Simulation summary

* rhombohedral B4C: PBE ion-clamped dielectric constant 8.27
* LuCo3 [R-3m, rhombohedral]: rev-vdW-DF2 formation enthalpy -0.2 eV atom⁻¹
* pyrochlore Sn2Ta2O7: LDA V/N 13 Å³/atom [lab value: volume 13.04 Å³/atom (diffraction)]
* Al: vdW-DF3-opt2 cell length a 4.033 angstrom [lab value: a = 4.049 Å (fcc)]
* monoclinic LiBO2: r2SCAN+D3 formation enthalpy -2.6 eV atom⁻¹ [lab value: formation enthalpy -1032.2 kJ/mol, or -2.6745 eV/atom (298.15 K)]
* EuCdGeSe4 [Ama2]: PBE+D3 (remark: in its own antiferromagnetic order) magnetic moment 0.0 μ_B/atom
* Pd3P2S8 [P-3m1, trigonal]: vdW-DF-cx cell length a 6.820 angstrom, lattice parameter c 7.258 angstrom [lab value: a = 6.836, c = 7.239 Å (trigonal, single crystal)]
* γ-CuBr [F-43m]: BEEF-vdW formation enthalpy -0.3 eV atom⁻¹ [lab value: formation enthalpy -105 kJ/mol, or -0.544 eV/atom (cubic)]
* KPb2Cl5 [P21/c, monoclinic]: optB86b-vdW (remark: it relaxed far from the starting structure) formation enthalpy -1.6 eV atom⁻¹
* hcp Hf: rVV10 cell length a 3.211 angstrom, lattice parameter c 5.080 angstrom [lab value: a = 3.2, c = 5.06 Å (hcp, 293 K)]
* inverse Heusler Fe2CoSi [F-43m]: LAK V/N 11 Å³/atom
* trirutile CoSb2O6: AM05 V/N 11 Å³/atom [lab value: volume 11.14 Å³/atom (diffraction)]